We ran HSE06 on hexagonal Zr2RuSi3 (space group P63/mmc) and found that its K0 is 189 GPa. When orthorhombic RuCrSb2 (space group Pmc21) (parallel spins) is calculated with PBEsol, the computed VBM–CBM gap is 0.00 eV. When tetragonal LiHg2TlSe4 (space group I-42m) is calculated with PBEsol, the K0 is 38 GPa. When tetragonal Ti4RuFe3 (space group I4/mmm) (under 2 GPa pressure) is calculated with r²SCAN, the computed VBM–CBM gap is 0.00 eV. When rhombohedral Mn2Co3GaS8 (space group R-3m) is calculated with PBEsol+DMFT (remark: not the ground state), the largest persistent d-electron local moment in the paramagnet is 4.111 μB and the largest unscreened (instantaneous) d-shell local moment is 4.202 μB. When cubic CaPb3 (space group Pm-3m) (-3% biaxial strain parallel to (001), zero out-of-plane strain) is calculated with PBEsol, the strain energy per atom is 16.05 meV atom⁻¹ and the average in-plane stress (σxx + σyy)/2 (tensile > 0) is -3.203 GPa. We ran HSE06 on orthorhombic Hf4TiMo (space group Amm2) and found that its density of states within about 0.2 eV of the Fermi energy is 0.756 states/eV per atom. When BiSBr (Pnma) is measured, the volume is 26.00 Å³/atom (diffraction). We ran rev-vdW-DF2 on BiSBr (space group P3m1) and found that its mean atomic volume is 29.9 Å^3/atom. When tetragonal Ba4SbTe2I (space group I4/mmm) is calculated with PET-MAD-S 1.6+D3(BJ) (machine-learned potential), the mean atomic volume is 43.5 Å^3/atom. We ran r2SCAN+D3(BJ) on GaAlSe3 (space group Cmc21) and found that its lattice constant a is 3.779 Å, its lattice parameter b is 19.47 Å, its length of lattice vector c is 6.177 Å, its density ρ is 4.876 g cm⁻³, its average nearest-neighbor distance is 2.410 Å and its shortest Al nearest-neighbour distance is 2.504 Å. When tetragonal Ba4Mg8SnBiAs6 (space group I-42m) is calculated with PET-OMat-S (machine-learned potential), the formation energy per atom is -0.63 eV/atom. When VRhCoPt (space group Pmmm) is calculated with MACE-MPA-0 (machine-learned potential), the mean atomic volume is 13.4 Å^3/atom. We ran rev-vdW-DF2 on orthorhombic La2S2Te (space group Immm) and found that its formation energy per atom is -2.03 eV/atom. We ran GAM on monoclinic Sr2IrAl2 (space group C2/m) (remark: doubtful: it relaxed to a cell whose proportions differ from the given one's by over 8%) and found that its computed VBM–CBM gap is 0.00 eV. When monoclinic AsOF (space group P21) (initialized in the P21 phase) is calculated with SevenNet-0+D3(BJ) (machine-learned potential), the formation energy per atom is -1.62 eV/atom. When Pt5NiAu4 (space group P4/mmm) is calculated with EAM (force field) (remark: doubtful: it relaxed to a cell whose proportions differ from the given one's by over 8%), the frequency of the lowest Γ-point optical mode (negative values denote imaginary frequencies) is 29.92 cm^-1. When monoclinic TaSn3Se8 (space group P2/m) is calculated with r2SCAN+rVV10, the mean atomic volume is 25.8 Å^3/atom. When In2WO6 (space group C2/m) is calculated with HSE06, the computed VBM–CBM gap is 3.05 eV. When hexagonal Pd2Au3AgIn3 (space group P-62m) (under 10 GPa pressure) is calculated with MVS, the computed VBM–CBM gap is 0.00 eV. When B1 NpS (+2.4% biaxial strain parallel to (001)) is calculated with HSE06 (remark: doubtful), the computed VBM–CBM gap is 0.00 eV. We ran rVV10 on triclinic C18H10Se4 (space group P-1) (remark: without LO-TO splitting) and found that its top zone-centre optical mode is 3122 cm^-1. When Al2SeS (space group P2/m) is calculated with PBEsol, the density ρ is 2.795 g cm⁻³, the average nearest-neighbor distance is 2.346 Å, the lattice constant a is 5.599 Å, the lattice parameter b is 3.702 Å, the length of lattice vector c is 9.460 Å and the conventional unit cell angle β is 91.38 °. When orthorhombic ordered In0.5Ga0.5P0.25As0.25Sb0.5 (space group Amm2) is calculated with HSE06, the computed VBM–CBM gap is 0.22 eV. When tetragonal Sc3Pd2Ag (space group P4/mmm) is calculated with HSE06, the computed VBM–CBM gap is 0.00 eV.